## germanium (Ge) [Ia-3]
PBE results
remark: doubtful: it includes the strain energy of another functional's geometry
energy relative to the Cmcm structure: 52.78 meV/atom

## ZrTi2N3 [P2/m]
PET-OMAD-S (machine-learned potential) results
shear modulus (Hill average): 147.0 GPa
Young's modulus (Hill average): 370.9 GPa

## trizinc diphosphide (Zn3P2) [Ia-3]
PBE0@PBE results
theoretical band gap: 1.68 eV
expt.: Zn3P2 (P42/nmc): band gap 1.5 eV

## In2NP [R3m]
PBEsol results
energy of formation: 0.06 eV/atom

## Al7PAs5Sb [R3m]
PET-OMAD-S (machine-learned potential) results
remark: without LO-TO splitting
top optical phonon: 432 cm-1

## NaBi3 [Pm-3m]
r2SCAN results
volume: 30.0 Å³/atom

## RuTiSr2O6 [I4/m], -1% (110) biaxial strain
PBE results
lattice constant c: 7.809 Å
density: 5.779 g/cm³
mean distance to the nearest neighbour: 2.102 Å
shortest distance from O to its first shell of neighbours: 1.939 Å
longest distance from O to its first shell of neighbours: 1.992 Å
strain normal to the (110) plane: 0.677 %

## GeAs2S2Te2 [Imm2], under an applied pressure of 1 GPa
PBEsol results
volume: 23.3 Å³/atom

## zinc-blende boron monophosphide
PW91 results
theoretical band gap: 1.40 eV
expt.: band gap 2.0 eV (298 K)

## Rb5Cl3Br2 [Immm], +1% (001) biaxial strain
PBE results
remark: doubtful
hole mass (harmonic mean over directions): 2.038 m_e

## Sn5ZnSe6 [Cmm2]
PET-MAD-S 1.6 (machine-learned potential) results
energy of formation: -0.31 eV/atom

## AlLa3O6 [Amm2]
PBEsol+U results
theoretical band gap: 2.92 eV

## Cu3Au-type AuAg3
PBEsol results
density: 12.97 g/cm³
mean distance to the nearest neighbour: 2.867 Å
lattice constant a: 4.055 Å
mean distance from the Au site to its 12 nearest neighbours: 2.867 Å

## SnCuO2 [P4mm], uniaxially strained by -3% along [100], zero transverse strain
PBE+D3(BJ) results
remark: doubtful
energy relative to the unstrained cell: 7.974 meV/atom

## NbBiP2I2 [P2/m], at the lattice parameters of InNbP2I2
PBE+D3(BJ) results
mean distance to the nearest neighbour: 2.618 Å
mean distance from the Bi site to its 4 nearest neighbours: 2.721 Å

## hexagonal close-packed elemental lithium, -1% strain applied along the [11-20] axis
optB88-vdW results
volume: 19.7 Å³/atom
expt.: unstrained Li (P63/mmc): volume 21.34 Å³/atom (78 K, diffraction)